formula  space group  system  theory  remark  result  experiment
NiGa4Al  #140  -  PBE  -  total magnetic moment per atom 0.00 Bohr magnetons per atom  -
InAlN2  #156  on the lattice of GaAlN2  GW (G0W0@LDA)  -  theoretical bandgap energy 2.86 eV  Al0.5In0.5N (alloy, wurtzite, P63mc): optical gap = 2.56 eV (film, sputtered on sapphire, degenerate n-type 10^20-10^21 cm-3, Burstein-Moss shifted)
R-Nb2O5  -  -2% biaxial strain in the (001) plane  PBE  doubtful: the pseudopotential, basis or grid may have caused an error  longest Nb–neighbour distance in the first coordination sphere 2.365 Å; (001) out-of-plane strain 1.909 %  -
W2Se3S  -  sheet  PBE  -  VBM depth below vacuum 5.21 eV  -
K2NaCl3  #139  -3% biaxial strain in the (001) plane  r2SCAN  -  electron effective mass 0.44 m0  -
MgZnO2  Pmc21  +2% uniaxial strain along [100]  r2SCAN+D3(BJ)  -  volume 11.7 A^3/atom  -
rhombohedral GeSe  R3m  -  GW (G0W0@PBE)  -  theoretical smallest direct gap 0.479 eV  GeSe (Pnma): smallest direct gap = 1.15 eV (single crystal, room-temperature absorption)
Ag3In3Sn2  #25  at 4 GPa  PBE  -  volume 22.4 A^3/atom  -
GaAl4P5  #44  +0.5% uniaxial strain along [010]  r2SCAN  -  a 3.871 Å; length of lattice vector b 19.45 Å; c 5.459 Å; theoretical density 2.686 g cm⁻³; average nearest-neighbor distance ⟨dNN⟩ 2.370 Å; minimum distance from Ga to its nearest neighbors 2.370 Å  -
WPt  #123  -4.5% uniaxial strain along [110], other dimensions held  PET-OMat-S (machine-learned potential)  -  minimum optical phonon frequency ω_min at the Γ point (imaginary modes negative) 98.83 cm⁻¹  -
MnCdCl4  -  sheet  PBE  -  VBM depth below vacuum 6.27 eV  -
HfSTe  -  sheet  WC  -  vacuum work function 4.75 eV  -
stannite-type Cu2FeSnSe4  -  -  r2SCAN  not the ground state  density of states within about 0.2 eV of the Fermi energy 0.138 states/eV per atom; spin polarization near the Fermi level -0.04 %; highest spin magnetic moment among all atomic sites 3.184 μ_B  -
B2 MnZn  -  -  vdW-DF-cx  doubtful: the average over energy may be far from the value at the Fermi level itself, and can even change the other way  density of states within about 0.4 eV of the Fermi energy 0.653 states/eV per atom  -
Ti2SeS  #44  +1.5% biaxial strain in the (100) plane, other dimensions held  r2SCAN+SOC  -  mean carrier speed at the Fermi energy 2.283 10⁵ m/s  -
Sc2GaAl3N6  #8  +2% biaxial strain in the (100) plane  PBE  -  directionally averaged hole effective mass (harmonic mean) 0.351 m0; total energy per atom referenced to zero strain 11.80 meV per atom; average in-plane normal stress (+ tensile, − compressive) 9.513 GPa  -
MgZnSeTe  #25  -  r2SCAN  -  directionally averaged hole effective mass (harmonic mean) 0.384 m0  -
Hf2WMo2C5  R-3m  -3% biaxial strain in the (0001) plane  PBEsol  -  volume 10.6 A^3/atom  -
HfSi3C2Ge2  #156  -  PBEsol  -  theoretical density 5.322 g cm⁻³; average nearest-neighbor distance ⟨dNN⟩ 2.139 Å; a 3.630 Å; c 11.81 Å; mean distance between the hafnium site and the 4 closest atoms 2.172 Å  -
LiNiOS  #156  -  PBEsol  -  theoretical density 4.260 g cm⁻³; average nearest-neighbor distance ⟨dNN⟩ 2.101 Å; a 3.005 Å; c 5.667 Å; mean distance between the nickel site and the 7 closest atoms 2.147 Å  -
stannite-type Cu2HgSiTe4  -  -  revPBE+D3(BJ)  doubtful: it includes the strain energy of another functional's geometry  enthalpy of formation 0.02 eV atom⁻¹  -
ZrSSe  #156  -  r2SCAN  -  electron effective mass 0.62 m0  -
SbCoS3  #99  at 5 GPa  PET-MAD-S 1.6 (machine-learned potential)  -  volume 18.1 A^3/atom  -
PbSe  -  sheet, -1% biaxial strain in its plane  HSE06  -  theoretical smallest direct gap 1.612 eV  -
Cr2VAs2I2  C2/m  -2% biaxial strain in the (001) plane  SevenNet-0 (machine-learned potential)  -  volume 22.5 A^3/atom  -
ScInO3  #161  -  PBE  doubtful: it includes the strain energy of another functional's geometry  enthalpy of formation -2.51 eV atom⁻¹  -
Pb4SeTe3  R-3m  +1.5% uniaxial strain along [11-20]  GFN1-xTB (tight binding)  -  volume 29.1 A^3/atom  -
GeSi2C3  #186  -  PBE  -  theoretical density 4.128 g cm⁻³; average nearest-neighbor distance ⟨dNN⟩ 1.906 Å; a 3.148 Å; c 15.45 Å; mean distance between the germanium site and the 4 closest atoms 1.965 Å  -
PbSrZr2O6  #225  -  r2SCAN  -  enthalpy of formation -3.16 eV atom⁻¹  -
monoclinic Cr3Se4  #12  -0.8% uniaxial strain along [010]  PBE  -  a 13.35 Å; length of lattice vector b 3.644 Å; c 6.446 Å; theoretical density 5.617 g cm⁻³; average nearest-neighbor distance ⟨dNN⟩ 2.546 Å; minimum distance from Se to its nearest neighbors 2.500 Å  Cr3Se4 (C2/m): b = 3.607 Å (diffraction, on the paper's own axes); unstrained Cr3Se4 (monoclinic, NiAs-related, C2/m): density = 5.818 g/cm³ (X-ray density, X-ray diffraction)
BaNi4PbSi2  #187  -  SevenNet-0 (machine-learned potential)  -  c44 15.64 GPa; ν_VRH 0.346; isotropic aggregate VP 3.690 km/s; transverse sound velocity vt of the polycrystalline aggregate 1.791 km/s; Debye temperature from elastic constants 228.2 K  -
ThAu2  P6/mmm  at 1.5 GPa  AM05  -  density of states within about 0.2 eV of the Fermi energy 0.588 states/eV per atom; mean carrier speed at the Fermi energy 5.052 10⁵ m/s  -